Computed values

WTaSe3Te [Imm2, orthorhombic] by PBE+D3(BJ) -> crystal density 9.292 g/cm^3, mean distance to the closest neighbouring atom 2.595 angstrom, a 3.408 angstrom, b 25.93 angstrom, unit-cell parameter c 5.899 angstrom, average nearest-neighbor distance at the 6-coordinate Ta site 2.591 angstrom
Cd2Mn2SeTe3 [Cm], +4.5% biaxial strain in the (001) plane, other dimensions held by DFT (PBEsol) -> net spin moment 1.25 μ_B/atom
InAlAsSb [Pmm2, orthorhombic] by PBE+D3(BJ) -> G_VRH 27.89 GPa, Hill Young's modulus E_H 71.40 GPa, ν_H 0.280, empirical Vickers hardness estimate 4.211 GPa, speed of sound (longitudinal, polycrystalline) 4.323 km s⁻¹
Ta3NiSi4 [Pm, monoclinic] by PET-OMat-S (machine-learned potential) -> mean atomic volume 14.7 Å^3/atom
Ta2O5 [I4/mmm, tetragonal], at 1.5 GPa by DFT (PBE) -> relative volume variation -1.051 %
Mn2FePd [P4/mmm, tetragonal] by DFT (PBEsol) -> formation energy 0.08 eV/atom
cubic AlN [F-43m, cubic] by r2SCAN meta-GGA (remark: without LO-TO splitting) -> top zone-centre optical mode 663 cm⁻¹; vs experimental value: AlN (F-43m): highest zone-centre phonon = 646 cm⁻¹ (film, infrared spectroscopic ellipsometry)
SnPb6SeTe6 [R3m, rhombohedral] by PET-OMAD-S (machine-learned potential) -> G_VRH 20.75 GPa, Hill Young's modulus E_H 53.33 GPa, ν_H 0.285, speed of sound (longitudinal, polycrystalline) 2.921 km s⁻¹, isotropic aggregate V_S 1.601 km s⁻¹, Debye characteristic temperature from elastic data 166.8 K